First-principles data

Within r2SCAN+rVV10, NaIn3Bi in Cm is found to have a formation energy per atom of -0.1 eV/atom.
In the lab, PbBr2 (Pnma) shows a volume of 30.32 Å³/atom (diffraction). Within r2SCAN+rVV10, PbBr2 in Pnnm, no. 58 is found to have a mean atomic volume of 36 A^3/atom.
Within r2SCAN, LiNbTeO6 in P312, no. 149 is found to have a high-frequency relative permittivity of 4.00, a lowest optic-mode frequency ω_opt,min of -52 cm^-1 and a wavenumber of the highest vibrational mode at the Brillouin zone center with TO–LO splitting of 747 cm^-1.
In experiments on HfSiO4 (I41/amd), the volume is 10.73 Å³/atom (diffraction). Within HSE06, zircon-type HfSiO4 is found to have a mean atomic volume of 11 A^3/atom.
K3IF2 in P-3m1 was studied in r2SCAN, where its mean atomic volume equals 26 A^3/atom.
CoGe2 in Fm-3m, no. 225 was studied in r2SCAN, where its net magnetic moment μ equals 0.0 μB per atom.
ordered Rb0.5Na0.5Br3 in P2/m, no. 10 was studied in r2SCAN, where its ρ_calc equals 3.48 g/cc, its energy relative to competing phases equals 17 meV atom⁻¹ and its cohesive energy equals 2.19 eV/atom.
antifluorite K2O was studied in r2SCAN, where its m*_DOS,e equals 0.418 m0, its electron effective mass in the lightest direction equals 0.424 m0, its largest principal value of the conduction-band effective mass tensor equals 0.424 m0, its smallest direct gap between the first and second conduction bands near the band edge equals 3.72 eV, its hole density-of-states effective mass equals 22.644 m0 and its hole effective mass in the lightest direction equals 5.517 m0.
Experiment gives La3Ni4Ga2 (C2/m) a volume of 19.89 Å³/atom (diffraction). La3Ni4Ga2 in C2/m, no. 12 was studied in r2SCAN, where its mean atomic volume equals 20 A^3/atom.
CsYSe4 in P4/nbm, no. 125 was studied in G0W0 with spin-orbit coupling, where its calculated E_gap equals 1.8 eV.
Within r2SCAN, Ti3B2N2 in R-3m, no. 166 is found to have a formation energy per atom of -1.6 eV/atom.
Within r2SCAN, InHS2 in Pmn2_1, no. 31 (remark: without LO-TO splitting) is found to have an ω_max(Γ) of 2213 cm^-1.
LaAu in Pnma, no. 62 was studied in r2SCAN, where its net magnetic moment μ equals 0.0 μB per atom.
When AgBiP2S6 (P-1) is measured, the band gap is 1.7 eV (powder, 295 K, diffuse reflectance). Within DD-r2SCANH with spin-orbit coupling, AgBiP2S6 in P312 is found to have a calculated E_gap of 2.5 eV.
CuGaAl in F-43m, no. 216 was studied in linear response in PBEsol, where its electron-phonon coupling strength equals 0.31.
Within r2SCAN, ScRu3C in Pm-3m, no. 221 is found to have a ρ_calc of 8.96 g/cc, an energy relative to competing phases of -8 meV atom⁻¹, a cohesive energy of 6.41 eV/atom and a density of states at the Fermi energy of 0.46 per eV per atom.
Ho2ThMgAs4 in P4/mmm, no. 123 was studied in PBEsol, quasi-harmonic to first order, where its αL (directional mean, 300 K, PBEsol) equals 10.3 ppm/K, its average αL (PBEsol, 300–1000 K) equals 10.5 ppm/K, its average Grüneisen parameter at 300 K (PBEsol) equals 1.52 and its PBEsol temperature derivative of pressure at constant volume at 300 K equals 2.52 MPa/K.
Ca2AsBr in R-3m, no. 166 was studied in r2SCAN, where its ρ_calc equals 3.44 g/cc and its energy relative to competing phases equals 8 meV atom⁻¹.
MgHg2MnTe4 in I-42m, no. 121 was studied in r2SCAN+rVV10, where its largest local moment equals 4.36 μ_B, its saturation magnetization equals 0.00 T and its energy gain of the FM state over the most stable alternative spin configuration equals -12 meV per magnetic atom.
Rh5Sn7 in I4mm, no. 107 was studied in r2SCAN, from the Fermi surface, where its average Drude plasma frequency equals 2.93 eV.
HgAl2Te4 in I-42m, no. 121 was studied in r2SCAN+rVV10, where its net magnetic moment μ equals 0.0 μB per atom.
CsLiHfTe3 in Cmcm was studied in r2SCAN, where its calculated E_gap equals 0.7 eV.
HgNiS2 in P2_1/c, no. 14 was studied in r2SCAN+rVV10, where its lowest zone-centre optical mode frequency equals 48 cm^-1 and its wavenumber of the highest vibrational mode at the Brillouin zone center with TO–LO splitting equals 378 cm^-1.
Ti2Ga3 in P4/m, no. 83 was studied in r2SCAN, where its electrical resistivity of a square nanowire 8 nm wide at 300 K (r2SCAN) equals 38.2 micro-ohm cm.